Q: What does LDA (VWN) give for cubic LiMgPdCd (F-43m)?
A: The density of states within about 0.2 eV of the Fermi level is 0.371 states/eV per atom and the mean Fermi velocity is 9.208 10⁵ m/s.

Task: estimate the GGA-PBEsol result for Ga2AlSb3 (P3m1) (remark: doubtful: the gap is so narrow that the bands may be inverted).
Answer: hole mass (harmonic mean over directions) 0.050 m_e

Q: What does GGA-PBE give for half-Heusler TiPtGe (F-43m) (remark: without LO-TO splitting)?
A: The highest zone-center phonon frequency is 236 cm-1.

Q: What does r²SCAN give for rhombohedral PtCrO3 (R-3)?
A: The net magnetic moment is 0.0 μB/atom.

Q: What does GGA-PBEsol give for Ba3GeS4 (Pm-3m)?
A: The lattice constant a is 6.191 Å, the density is 4.288 g/cm³ and the mean distance to the nearest neighbour is 3.096 Å.

Q: What does r²SCAN give for tetragonal ordered W0.5Mo0.5O3 (P4cc) (remark: doubtful)?
A: The mean electron effective mass is 0.27 m_e.

Task: estimate the LDA result for rhombohedral ordered In0.5GaAl0.5O3 (R3).
Answer: static dielectric constant 13

Q: What does revPBE give for rhombohedral Mn2NiAuPb2 (R3m) (remark: doubtful: it includes the strain energy of another functional's geometry)?
A: The formation energy is 0.1 eV/atom.

Task: estimate the LDA result for AlH3 (R-3c) (-2.4% biaxial strain in the (0001) plane).
Answer: lowest optical phonon at the zone centre (negative if imaginary) 269.1 cm⁻¹

Q: What does GGA-PBE give for monoclinic ordered AlAs0.75Sb0.25 (Cm)?
A: The formation energy is -0.4 eV/atom.

Task: estimate the revTPSS result for rhombohedral AlB3N2Sb2 (R3m) (remark: doubtful: it includes the strain energy of another functional's geometry).
Answer: formation energy 0.3 eV/atom

Task: estimate the rSCAN result for tetragonal HfWN2 (P4/mmm).
Answer: density of states within about 0.2 eV of the Fermi level 0.536 states/eV per atom and mean Fermi velocity 6.166 10⁵ m/s

Q: What does GGA-PBE give for hexagonal BaAu5 (P6/mmm)?
A: The density of states within about 0.2 eV of the Fermi level is 0.491 states/eV per atom.

Task: estimate the GGA-PBE result for orthorhombic Sc5InN6 (Cmmm) (remark: doubtful: it includes the strain energy of another functional's geometry).
Answer: formation energy -1.6 eV/atom

Q: What does GW (G0W0 from PBE) give for rhombohedral ordered Sn0.75Si0.25O2 (R-3)?
A: The calculated smallest direct gap is 2.674 eV.

Q: What does SevenNet-0 (machine-learned potential) give for Ag2IBr (P4/mmm)?
A: The volume is 25 Å³/atom.

Task: estimate the GGA-PBEsol result for Bi-I.
Answer: density of states within about 0.4 eV of the Fermi level 0.196 states/eV per atom and energy relative to the Pm-3m structure -38.00 meV/atom

Task: estimate the GGA-PBE result for Co3Cu3Cd2N2 (P-4m2) (+0.8% biaxial strain in the (001) plane).
Answer: net magnetic moment 0.2 μB/atom

Q: What does RPBE give for Al2PAs (P3m1) (+2% uniaxial strain along [0001])?
A: The hole mass (harmonic mean over directions) is 0.338 m_e, the energy relative to the unstrained cell is 3.671 meV/atom and the uniaxial stress, positive in tension is 2.610 GPa.

Task: estimate the PET-OMat-S+D3(BJ) (machine-learned potential) result for trigonal ordered In0.5Ga0.5Se0.75Te0.25 (P3m1).
Answer: shear modulus (Hill average) 14.60 GPa, Young's modulus (Hill average) 37.38 GPa, elastic constant C11 64.20 GPa, elastic constant C12 22.72 GPa, elastic constant C13 13.37 GPa and elastic constant C33 38.47 GPa

Task: estimate the r²SCAN result for monoclinic Zr4GeAs7 (Pm) (in the Zr4GeSb7 lattice).
Answer: density of states within about 0.4 eV of the Fermi level 0.285 states/eV per atom

Task: estimate the CHGNet 0.3.0 (machine-learned potential) result for cubic W (Im-3m).
Answer: shear modulus (Hill average) 53.55 GPa, Young's modulus (Hill average) 150.5 GPa, elastic constant C11 321.0 GPa, elastic constant C12 235.5 GPa, elastic constant C44 62.25 GPa and Poisson's ratio (Hill average) 0.405
As measured, it has a shear modulus of 162.4 GPa (polycrystal, ultrasonic interferometry with X-ray diffraction), a Young's modulus of 410 GPa (wire), a C11 of 523.27 GPa (bcc, single crystal, 300 K, adiabatic), a C12 of 198 GPa (bcc), a C44 of 151 GPa (bcc, single crystal, 298 K) and a Poisson's ratio of 0.28 (bcc).

Task: estimate the GGA-PBE result for trigonal ordered Sc0.25Ga0.5Al0.25N (P3m1).
Answer: hole mass (harmonic mean over directions) 0.780 m_e

Task: estimate the PW91 result for NaCrSe2 (R-3m) (+3% biaxial strain in the (0001) plane, other dimensions held).
Answer: net magnetic moment 0.8 μB/atom
Experiment gives unstrained NaCrSe2 (R-3m) a saturation moment per atom of 0.75 μB (single crystal, in a saturating field, 2 K, SQUID magnetometry).